LiAgPdI6 (R-3) was studied in r²SCAN+rVV10, where its density equals 5.74 g/cm³, its energy above competing phases equals 8 meV/atom and its cohesive energy equals 2.44 eV/atom. RbAgF3 (Pm-3m) was studied in DFT-r2SCAN, where its net magnetic moment equals 0.00 μB per atom. RbMgBi (P4/nmm, no. 129) was studied in r²SCAN+rVV10, where its density equals 5.02 g/cm³ and its cohesive energy equals 2.35 eV/atom. Within DFT-HSE06, TeS2 (P-3m1, no. 164) is found to have a calculated least direct gap of 0.83 eV. Cs2MgCdBr6 (Fm-3m, no. 225) was studied in DFT-HSE06, where its calculated least direct gap equals 2.86 eV. Within LAK, SrZn5P4 (I-4m2, no. 119) is found to have a formation energy of -0.51 eV per atom. Within r²SCAN+rVV10, ZrMoI7 (C2/m, no. 12) is found to have a volume of 39.9 Å³ per atom. BaSrPtH6 (Aea2, no. 41) was studied in DFT-r2SCAN, where its density equals 5.94 g/cm³, its energy above competing phases equals 7 meV/atom and its cohesive energy equals 3.28 eV/atom. Within DFT-r2SCAN, perovskite NaSbO3 (Pnma) is found to have a formation energy of -1.74 eV per atom. Ti5As6 (C2/m) was studied in DFT-r2SCAN, where its density equals 5.67 g/cm³, its cohesive energy equals 4.61 eV/atom and its states at Fermi level equals 0.504 per eV per atom. MnO(SeO3) (P2_1/m, no. 11) was studied in r²SCAN+rVV10, where its largest atomic moment equals 2.36 μB, its magnetisation equals 0.00 T and its lead of parallel spins over the best other order equals -15 meV per magnetic atom. When MnO(SeO3) (β, ZnSO4 type, Pnma) is measured, the ordered moment is 4.95 μB (for Mn, 5 K, neutron diffraction). Within DFT-r2SCAN, Li2CuHfO4 (I-4m2) is found to have a density of 6.83 g/cm³, an energy above competing phases of 58 meV/atom and a cohesive energy of 5.48 eV/atom. LiBaBr3 (P-62c) was studied in DFT-r2SCAN, where its density equals 4.48 g/cm³, its energy above competing phases equals 49 meV/atom and its cohesive energy equals 3.70 eV/atom. CsPbHfF7 (C2/c) was studied in DFT-PBE, where its formation energy equals -3.20 eV per atom. NaMnSbO4 (Imma, no. 74) was studied in r²SCAN+U, where its density equals 4.96 g/cm³. Within r²SCAN+rVV10, CoSeBr (Pmmn, no. 59) is found to have a volume of 20.9 Å³ per atom. fergusonite GdNbO4 was studied in r²SCAN+rVV10, where its bulk modulus equals 151 GPa. In experiments on it, the bulk modulus is 164 GPa (powder, high-pressure X-ray diffraction). Within DFT-r2SCAN, inverse spinel NiAl2O4 (Imma, no. 74) is found to have a calculated least direct gap of 3.05 eV. Within DFT-r2SCAN, RbLiCrO4 (P31c, no. 159) is found to have a density of 3.02 g/cm³, an energy above competing phases of -11 meV/atom and a cohesive energy of 4.61 eV/atom. YNi4Cd (F-43m, no. 216) was studied in DFT-r2SCAN (remark: the magnetic order is undecided), where its largest atomic moment equals 0.21 μB, its magnetisation equals 0.09 T, its size of the spin polarisation at Fermi level equals 32 % and its lead of parallel spins over the best other order equals 2 meV per magnetic atom. Within DFT-r2SCAN, FeAuO2 (R-3m, no. 166) is found to have a density of 9.55 g/cm³, an energy above competing phases of 39 meV/atom and a cohesive energy of 4.49 eV/atom. Cs2Na2TiTe4 (P42/mcm) was studied in DFT-HSE06, where its calculated least direct gap equals 2.17 eV. Within DFT-PBE, NdRu2SiC (Cmcm, no. 63) is found to have a density of 8.15 g/cm³, an energy above competing phases of -72 meV/atom and a states at Fermi level of 0.52 per eV per atom. Within DFT-r2SCAN, Li2OsTaO6 (Pc, no. 7) is found to have a density of 7.86 g/cm³ and a cohesive energy of 5.84 eV/atom. Within DFT-HSE06, HgH2 (Cmc2_1, no. 36) is found to have a calculated least direct gap of 4.15 eV. IrPTe (P213) was studied in r²SCAN+D4, where its density equals 10.56 g/cm³ and its energy above competing phases equals -5 meV/atom. Mg4CdZnN4 (P4/mmm) was studied in DFT-r2SCAN, where its density equals 3.31 g/cm³, its energy above competing phases equals 55 meV/atom and its cohesive energy equals 3.44 eV/atom. Within DFT-r2SCAN, Hf7Ti5Sb4As2 (Amm2, no. 38) is found to have a largest atomic moment of 0.41 μB, a magnetisation of 0.07 T, a size of the spin polarisation at Fermi level of 44 % and a lead of parallel spins over the best other order of 6 meV per magnetic atom. Within DFT-r2SCAN, Ba5Sb3 (P6_3/mcm, no. 193) is found to have a volume of 43.4 Å³ per atom. Within r²SCAN+rVV10, CsPaS3 (P6_3/mmc, no. 194) is found to have a calculated band gap of 1.37 eV. Within DFT-r2SCAN, Au8Be (P-3m1) (no spin) is found to have a volume of 17.4 Å³ per atom. Within DFT-PBE, WPt3 (P6_3/mmc, no. 194) is found to have a bulk modulus of 276 GPa.